Simulation summary

Calculations on Zn₃Ru₂ (P4₁32) with r2SCAN yield an average volume per atom of 14.2 A^3/atom.
With r2SCAN, we obtain for In₉Ni₄Mg₁₁ (Cmmm) an average volume per atom of 20.0 A^3/atom.
With r2SCAN+rVV10, we obtain for AlLiCsSb₂ (C2/m) an average volume per atom of 31.2 A^3/atom.
With r2SCAN+rVV10, we obtain for C₈H₆BrNS₂ (P2₁) an average volume per atom of 12.1 A^3/atom. In experiments on C8H6BrNS2 (P21), the volume is 12.39 Å³/atom (100 K, diffraction).
Calculations on RuRhGaGe (F-43m) with r2SCAN yield an average volume per atom of 13.6 A^3/atom.
With r2SCAN, we obtain for Be₂ZnNa₂O₄ (C2/m) an average volume per atom of 9.9 A^3/atom.
Calculations on Cu₃Pd₂Ba (P6/mmm) with r2SCAN yield an average volume per atom of 17.6 A^3/atom.
With r2SCAN, we obtain for Ga₄Cu₂La₃ (C2/m) an average volume per atom of 22.6 A^3/atom.
With r2SCAN+rVV10, we obtain for Tl2In3Br5 (C2/m) an average volume per atom of 35.5 A^3/atom.
Calculations on Ga₄Nb₂Ti (I4/mmm) with r2SCAN yield an average volume per atom of 16.6 A^3/atom.
With r2SCAN, we obtain for CuSc₂Si (Amm2) an average volume per atom of 18.3 A^3/atom.
Calculations on Ni₉YLa₂ (R-3m) with r2SCAN yield an average volume per atom of 14.7 A^3/atom.